Calculated properties

According to PBE, KVO2S (P4mm) has a calculated energy gap of 0.23 eV.
According to GLLB-SC, InGaO3 (R32) has a calculated energy gap of 3.20 eV. In experiments on InGaO3 (β-Ga2O3 type, C2/m), the band gap is 3.3 eV (approximate).
At the LDA level, a two-dimensional structure of SnTiSSe3 (-1% uniaxial strain along the shortest lattice vector) shows a calculated energy gap of 0.00 eV.
At the B3PW91 level, HfSSe (No. 156) (+1% (0001) biaxial strain, out-of-plane dimension fixed) shows a calculated energy gap of 1.95 eV.
At the GW (G₀W₀@PBE) level, cubic SrTiO3 (Pm-3m) (-3% biaxial strain in the (111) plane, other dimensions held) shows a calculated energy gap of 3.42 eV. As measured, unstrained SrTiO3 (cubic perovskite, Pm-3m) has a band gap of 3.2 eV.
According to HSE06, elemental silicon (Si) has a calculated energy gap of 1.17 eV. As measured, it has a band gap of 1.12 eV (cubic, 298 K).
At the HSE06@PBE level, WHfLi2O6 (No. 5) shows a calculated energy gap of 5.26 eV.
According to HSEsol, Ni2BiInO6 (No. 146) (remark: doubtful: a missing or small moment may come from starting with too little spin, or none) has a calculated energy gap of 0.00 eV.
According to PBE, ordered Ta0.5Nb0.5VO5 (No. 6) (under 5 GPa) has a calculated energy gap of 1.73 eV.
According to HSE06, AgTlBi2O7 (I-4m2) (at 2.5 GPa) has a calculated energy gap of 0.00 eV.
At the HSEsol level, cubic perovskite PbSnO3 (Pm-3m) shows a calculated energy gap of 2.51 eV. In the lab, PbSnO3 (Fd-3m) shows a band gap of 2.8 eV (powder, UV-vis diffuse reflectance).
At the PBE0@PBE level, ordered AlP0.5As0.25Sb0.25 (No. 25) (+1.5% [001] uniaxial strain) shows a calculated energy gap of 1.66 eV.
At the HSE06 level, a two-dimensional structure of Zr3SSe5 (fixed Pt3SSe5 cell) shows a calculated energy gap of 1.04 eV.
According to PBE0@PBE, cubic BaZrO3 (Pm-3m) has a calculated energy gap of 5.69 eV. In experiments on BaZrO3 (Pm-3m), the band gap is 5.3 eV (cubic perovskite).
At the PBEsol level, ordered Sr0.5Ca0.5TiO3 (No. 121) (shear strain of +1.5% between the [100] and [001] directions) shows a calculated energy gap of 2.29 eV.
At the PBE level, 1T-platinum(IV) sulfide ((0001) plane strained biaxially by -1.2%) shows a calculated energy gap of 0.43 eV. When unstrained PtS2 (P-3m1) is measured, the band gap is 0.95 eV.